Computed values

r2SCAN gives orthorhombic lanthanum yttrium rhodium oxide La$_2$YRhO$_6$ [Pmc2$_1$, No. 26] a calculated bandgap energy of 0.61 eV.
HSE06 gives AgZn2AlO4 [I-42m] a calculated bandgap energy of 1.92 eV.
r2SCAN predicts that rhombohedral VNbTi$_2$ZrN$_5$ [R3m, No. 160] (spin-paired calculation) has a calculated bandgap energy of 0.00 eV.
r2SCAN gives PtGeF6 [Fm-3m] a calculated bandgap energy of 1.49 eV.
r2SCAN predicts that triclinic HfScGe$_2$N$_5$ [P$\bar{1}$, No. 2] has a calculated bandgap energy of 2.58 eV.
GW (G0W0@r²SCAN) gives orthorhombic PdSiS$_3$ [Pbam, No. 55] (start: r²SCAN) a calculated bandgap energy of 2.42 eV.
r²SCAN+rVV10 gives tetragonal Mn$_2$Bi$_2$O$_3$S$_2$ [I$\bar{4}$m2, No. 119] a calculated bandgap energy of 0.82 eV.
r2SCAN gives rhombohedral Al$_3$NiSiN$_5$ [R3m, No. 160] a calculated bandgap energy of 0.00 eV.
HSE06 predicts that tetragonal LiSiBO$_4$ [I$\bar{4}$, No. 82] has a calculated bandgap energy of 8.59 eV.
r²SCAN+rVV10 gives orthorhombic barium mercury arsenide Ba$_2$HgAs$_2$ [Cmc2$_1$, No. 36] a calculated bandgap energy of 0.34 eV.
HSE06 gives orthorhombic palladium titanium oxide PdTiO$_3$ [Cmmm, No. 65] a calculated bandgap energy of 0.79 eV.
r²SCANh predicts that tetragonal silver scandium indium telluride Ag$_2$ScInTe$_4$ [I$\bar{4}$, No. 82] has a calculated bandgap energy of 1.88 eV.
r2SCAN predicts that cubic Ti$_5$Cu$_8$Zn$_3$ intermetallic [Pm$\bar{3}$m, No. 221] has a calculated bandgap energy of 0.00 eV.
HSE06 gives MgSnP2 [Pna21] a calculated bandgap energy of 2.19 eV.
HSE06 predicts that monoclinic AlPO$_4$ [Cc, No. 9] has a calculated bandgap energy of 7.14 eV. Experimentally, AlPO4 (phase not stated) has an optical gap of 8.1 eV.
G0W0 with spin-orbit coupling gives SiNBr [P21/c] a calculated bandgap energy of 6.73 eV.
r²SCAN+U gives Ni2PdO4 [Cmmm] a calculated bandgap energy of 1.86 eV.
HSE06 gives monoclinic CoLi$_2$P$_4$O$_{12}$ [P2/c, No. 13] a calculated bandgap energy of 5.05 eV.
HSE06 predicts that Ba3Al2Ir2O12 [Pn-3m] has a calculated bandgap energy of 1.22 eV.
HSE06 gives Ca5P3 [Pnma] a calculated bandgap energy of 0.35 eV.
r2SCAN predicts that orthorhombic vanadium thallium hydride VTlH [Pmmn, No. 59] has a calculated bandgap energy of 0.00 eV.
HSE06 gives tetragonal VAl$_2$La$_2$SrO$_9$ [I4/mmm, No. 139] a calculated bandgap energy of 0.99 eV.
HSEsol gives CsSc(AsO₄)F [Pna2₁] a calculated bandgap energy of 6.41 eV.
r²SCAN+U gives La2NiMnO6 [P21/c] a calculated bandgap energy of 1.79 eV. In the lab, it shows a band gap of 1.42 eV (monoclinic B-site ordered double perovskite, ceramic, UV-visible absorption).
r2SCAN predicts that ThZrNbSb [Cmcm] has a calculated bandgap energy of 0.00 eV.
r2SCAN predicts that cubic MnFeAl$_2$ intermetallic [Fm$\bar{3}$m, No. 225] (spin-paired calculation) has a calculated bandgap energy of 0.00 eV.
r2SCAN predicts that Hf2N [Pnnm] has a calculated bandgap energy of 0.00 eV.
r2SCAN gives monoclinic Co$_3$In intermetallic [P2$_1$/m, No. 11] a calculated bandgap energy of 0.00 eV.
HSE06 gives tetragonal Fe$_3$Sr$_2$O$_6$Se [I$\bar{4}$2m, No. 121] a calculated bandgap energy of 2.93 eV.
r2SCAN gives orthorhombic CuSi$_2$N$_3$ [Imm2, No. 44] a calculated bandgap energy of 1.93 eV.
r2SCAN gives orthorhombic HoNiPb$_5$ intermetallic [Pmm2, No. 25] (remark: 4f levels left out) a calculated bandgap energy of 0.00 eV.
r2SCAN gives monoclinic NbO$_2$F [Cc, No. 9] a calculated bandgap energy of 3.35 eV. In the lab, NbO2F (alloy, Pm-3m) shows a band gap of 3.2 eV.